First-principles data

compound, symmetry, system, method, remark, result, lab value
layered perovskite Sr2RuO4, I4/mmm, +2.25% shear strain between [100] and [001], PBE, -, mean distance to the nearest neighbour 2.132 Å; shortest distance from Ru to its first shell of neighbours 1.942 Å; longest distance from Ru to its first shell of neighbours 2.096 Å, -
MnGeS2, C2/m, -, PBE, -, largest spin moment on one atom 4.197 μB, -
β-quartz GeO2, P6_222, at 4 GPa, PBE, doubtful, hole mass (harmonic mean over directions) 3.493 m_e, -
ZrN, F-43m, -, optB88-vdW, -, density of states within about 0.2 eV of the Fermi level 0.363 states/eV per atom; mean Fermi velocity 6.484 10⁵ m/s, -
InGa2N3, I-4m2, -, HSE06@PBE, -, calculated smallest direct gap 1.792 eV, -
RbLaF4, R-3m, +0.8% biaxial strain in the (0001) plane, LDA, doubtful, hole mass (harmonic mean over directions) 3.778 m_e, -
Ta4Co7Cu, C2/m, -, PBEsol, -, density of states within about 0.4 eV of the Fermi level 1.337 states/eV per atom, -
cubic KBH4, F-43m, +2% uniaxial strain along [110], r2SCAN, -, "hole mass (harmonic mean over directions) 1.570 m_e; energy relative to the unstrained cell 0.265 meV/atom; uniaxial stress, positive in tension 0.459 GPa", -
VGeGa, Fdd2, -, PBEsol, -, density of states within about 0.2 eV of the Fermi level 0.419 states/eV per atom, -
RbAu4Ga6, P-6m2, -, vdW-DF, -, density of states within about 0.4 eV of the Fermi level 0.307 states/eV per atom, -
Hg3S2Te, C2, +2.4% biaxial strain in the (100) plane, PBE+D3(BJ), -, "energy relative to the unstrained cell 3.894 meV/atom; mean in-plane stress, positive in tension 0.921 GPa", -
ordered Mg0.5Cd0.5S0.25Se0.25Te0.5, Pmm2, "+1% biaxial strain in the (001) plane, other dimensions held", PBE, -, "hole mass (harmonic mean over directions) 0.312 m_e; energy relative to the unstrained cell 1.413 meV/atom; mean in-plane stress, positive in tension 0.870 GPa", -
InGaAlP3, P3m1, on the lattice of InGaAlAs3, PET-OMat-S (machine-learned potential), -, shear modulus (Hill average) 36.09 GPa; Young's modulus (Hill average) 82.24 GPa; elastic constant C11 88.35 GPa; elastic constant C12 16.00 GPa; elastic constant C13 8.46 GPa; elastic constant C33 99.62 GPa, -
SnS, -, "atomically thin sheet, on the lattice of SnSe", PBEsol, -, mean distance to the nearest neighbour 2.548 Å; height between the outermost atoms 2.724 Å; mean distance from the S site to its 5 nearest neighbours 2.917 Å, -
Bi2Te3, -, atomically thin sheet, LDA, -, calculated smallest direct gap 1.326 eV, -
Ga2SbI, P-6m2, -, rev-vdW-DF2, -, volume 34 Å³/atom, -
NaMnF4, P2_1/c, +2% biaxial strain in the (001) plane, PBE, -, volume 14 Å³/atom, unstrained NaMnF4 (P21/c): volume = 12.78 Å³/atom (diffraction)
tetragonal BaFe2As2, I4/mmm, +0.8% uniaxial strain along [001], PET-OMat-S (machine-learned potential), -, "energy relative to the unstrained cell 0.212 meV/atom; uniaxial stress, positive in tension 0.403 GPa", -
PtAuSn8, C222, +2.4% biaxial strain in the (010) plane, PBE, -, volume 26 Å³/atom, -
MnCo2Au, Pmm2, -, PBE, -, magnetic moment 1.7 μB/atom, -
VSeTe, P-3m1, -, rev-vdW-DF2, -, formation energy -0.5 eV/atom, -
BaPt5, P6/mmm, +0.75% biaxial strain in the (0001) plane, SevenNet-0 (machine-learned potential), -, "energy relative to the unstrained cell 1.157 meV/atom; mean in-plane stress, positive in tension 1.211 GPa", -
NiPd, R-3m, -, PBEsol, -, magnetic moment 0.5 μB/atom, -
In2NSb, R3m, -, PBEsol, -, calculated band gap 0.0 eV, -